Crystal & Symmetry & Case & Theory & Remark & Top optical phonon [cm⁻¹] & lab value \\
\hline
ZnNbF6 & P312 & +2.4% biaxial strain in the (0001) plane, other dimensions held & r2SCAN & without LO-TO splitting & 607 & - \\
F6NiSn & R-3 & pressurized to 10 GPa & PBEsol & without LO-TO splitting & 599 & - \\
CaMn2P2 & P2_1/m & - & PET-OMat-S (machine-learned potential) & without LO-TO splitting & 394 & - \\
RbNaNb2O6 & Pm & - & MACE-MPA-0 (machine-learned potential) & without LO-TO splitting & 807 & - \\
zinc-blende OSr & - & - & rigid-ion Morse (force field) & without LO-TO splitting & 318 & OSr (Fm-3m): highest zone-centre phonon 224 cm⁻¹ \\
ordered In0.5Al0.5P0.25As0.75 & P-4m2 & -1% (110) biaxial strain & HSE12 & without LO-TO splitting & 384 & - \\
MgMn2O8 & P-3m1 & - & optB88-vdW & without LO-TO splitting & 998 & - \\
Al2NP & Pmc2_1 & -2% (010) biaxial strain & r2SCAN & without LO-TO splitting & 698 & - \\